First-principles data

Compound  Space group  System  Functional  Remark  Result  expt.
VTaNbN3  P3m1  at 12 GPa  LDA  -  calculated electronic band gap 0.00 eV  -
TiMnF6  Fm-3m, cubic  (111) in-plane biaxial strain of -1.5%, no out-of-plane cell relaxation  r²SCAN  doubtful  hole effective mass (harmonic mean over directions) 1.439 m_0  -
Cu2CrS4  I-42m  -  rev-vdW-DF2  doubtful: the gap is so narrow that the bands may be inverted  hole effective mass (harmonic mean over directions) 0.742 m_0  -
ordered Sn0.5Ge0.5Te  R-3m, rhombohedral  -  GGA-PBEsol  -  ΔEf -0.18 eV/atom  -
CdZn3SSe3  Cm  -  HSE  -  calculated electronic band gap 2.20 eV  -
NiPb2F6  P-3m1, trigonal  -  PET-OMat-S (machine-learned potential)  -  lowest zone-center optical phonon frequency (negative if imaginary) -127.9 cm-1  -
ZnMnF4  P-1, triclinic  -  r²SCAN50  not the ground state  average volume per atom 11.8 Å^3/atom  -
MnBaAs2O8  C2/m, monoclinic  -  MACE-MPA-0 (machine-learned potential)  -  GH 33.59 GPa; E_VRH 83.92 GPa; polycrystalline Poisson's ratio ν (Hill average) 0.249; speed of sound (longitudinal, polycrystalline) 4.830 km s⁻¹; transverse elastic wave velocity in the polycrystal 2.792 km s⁻¹; Debye temperature (elastic) 373.4 K  -
VNi2AgS4  P-42m, tetragonal  +1% (001) biaxial strain  v2-sregTM  -  magnetization M 0.24 μ_B/atom  -
InAl2BP4  Imm2  -  HSE  -  calculated electronic band gap 0.00 eV  -
ordered Cd0.5Hg0.5Se  P4/mmm, tetragonal  at 0.5 GPa  GGA-PBEsol  -  density of states N(E) averaged over approximately EF ± 0.4 eV 0.392 states/eV per atom  -
Mo6Ta5Nb  Immm, orthorhombic  at 3 GPa  PET-MAD-S 1.6 (machine-learned potential)  -  average volume per atom 16.5 Å^3/atom  -
Zn3Mg2SeSTe3  C222_1, orthorhombic  -  r²SCAN  -  CBM effective mass 0.18 m_0  -
Ag6Ni5Mn  Immm, orthorhombic  -  vdW-DF-cx  -  magnetization M 0.45 μ_B/atom  -
AsSb2Se4  R-3m, rhombohedral  -  rVV10  -  ΔEf -0.13 eV/atom  -
In3GaAs4  Amm2  +1.5% biaxial strain in the (001) plane  HSE  -  calculated lowest direct bandgap 0.355 eV; strain energy Es 5.231 meV atom⁻¹; mean in-plane stress σ∥ (positive = tensile) 1.785 GPa  unstrained In3GaAs4 (alloy, F-43m): band gap = 0.57 eV (13 K, photoluminescence)
Na2NiCrF7  Imma  -1.5% biaxial strain in the (001) plane, other dimensions held  SevenNet-l3i5+D3(BJ) (machine-learned potential)  -  strain energy Es 3.243 meV atom⁻¹; mean in-plane stress σ∥ (positive = tensile) -2.853 GPa  -
Mg3LuTi2N3O3  C2/m  -  SevenNet-0 (machine-learned potential)  -  lowest zone-center optical phonon frequency (negative if imaginary) 137.9 cm-1  -
Co8Y2SiGe  Immm, orthorhombic  -  r²SCAN  -  ΔEf -0.27 eV/atom  -
In2AgCuBa4O8  I4/mmm, tetragonal  -  r²SCAN  -  ΔEf -1.79 eV/atom  -
GaIn3NSb3  Pm, monoclinic  -  r²SCAN  -  mean bond length between the N site and its 4 nearest neighbours 2.231 Å  -
TlGdS2  R-3m, rhombohedral  -  GGA-PBEsol  -  GH 27.69 GPa; E_VRH 70.05 GPa; elastic constant C11 87.87 GPa; elastic constant C12 25.80 GPa; elastic constant C13 33.76 GPa; elastic constant C33 84.94 GPa  -
ordered PbS0.5Se0.5  P3m1, trigonal  -  GGA-PBEsol  -  average volume per atom 33.1 Å^3/atom  -
C6H10O3  P3_2, trigonal  at 2 GPa  r²SCAN+D3(BJ)  -  average volume per atom 7.5 Å^3/atom  C6H10O3 (P32) at ambient pressure: volume = 8.81 Å³/atom (180 K, diffraction)